compound	symmetry	theory	volume [Å³ per atom]	measured
tetragonal KCdIn₆	No. 123	DFT-r2SCAN	29.4	-
trigonal BaCoV₂O₈	No. 147	r2SCAN+U	13.6	-
tetragonal Li₄PuO₅	No. 87	DFT-r2SCAN	9.7	-
orthorhombic Nb₁₁Ru	No. 71	DFT-r2SCAN	17.6	-
Y8Pt3Se4S	R-3m	DFT-r2SCAN	24.2	-
monoclinic TaVSe₃	No. 12	r2SCAN+rVV10	21.0	-
rhombohedral Nd₆IrO₁₂	No. 148	DFT-r2SCAN	15.2	-
orthorhombic Cu₄Ge	No. 74	DFT-r2SCAN	12.3	-
VPd3Pt4	I4/mmm	DFT-r2SCAN	14.8	-
NaCu2SbCl6	R-3	r2SCAN+rVV10	23.7	-
Sc4Zr2In3N3	C2/c	DFT-r2SCAN	17.3	-
hexagonal ScPtSi	No. 189	DFT-r2SCAN	16.2	-
orthorhombic LiSr₂InGe₂	No. 62	DFT-r2SCAN	25.3	volume 25.23 Å³/atom (293 K, diffraction)
cubic Cs₂LiCeF₆	No. 225	r2SCAN+U	17.9	-
monoclinic Y₄Mg₃Rh₂	No. 10	DFT-r2SCAN	24.9	-
Ba6N3Br2Cl	C2/m	r2SCAN+rVV10	28.3	-
monoclinic CsAg₂CuS₂	No. 12	r2SCAN+rVV10	28.3	-
rhombohedral PaOSBr	No. 160	r2SCAN+rVV10	21.8	-
cubic CaLa₂O₄	No. 227	DFT-r2SCAN	18.6	-
cubic Cs₃NbPo₄	No. 217	r2SCAN+rVV10	49.0	-
orthorhombic Hf₃AsN	No. 63	DFT-r2SCAN	16.0	-
orthorhombic La₆SbP₄	No. 63	r2SCAN+rVV10	29.9	-
Cs2Cu3PdF12	R-3m	DFT-r2SCAN	15.8	-
rhombohedral Ba₂Pt₆SiP	No. 166	DFT-r2SCAN	20.5	-